Computed values

Crystal & Symmetry & Case & Method & Theoretical band gap [eV] & measured \\
\hline
cubic antiperovskite Ca3GeO & #221 & - & HSE06 & 0.48 & Ca3GeO (Imma): optical gap = 0.8 eV (from a Tauc plot for a direct gap, at room temperature, by diffuse reflectance, on a pressed powder) \\
ZnS2C2Se6F6 & #148 & at 2 GPa & HSE06+D3(BJ) & 0.36 & - \\
V2O5 & #62 & - & r²SCAN & 2.31 & V2O5 (orthorhombic, Pmmn): optical gap = 2.2 eV (single crystal, optical absorption edge) \\
LiMnN & #31 & - & HSE06 & 0.00 & - \\
Co2NiAgAl4 & #25 & at the lattice parameters of Co2NiCuAl4 & GGA-PBEsol & 0.00 & - \\
chalcopyrite ZnSnP2 & #122 & biaxially strained by +2% in the (001) plane & GGA-PBEsol & 0.61 & unstrained ZnSnP2 (chalcopyrite, I-42d): band gap = 1.6 eV \\
RhCo6Pt & #123 & biaxially strained by -4.5% in the (100) plane & r²SCAN & 0.00 & - \\
LiTaO2 & #194 & - & AM05 & 1.92 & - \\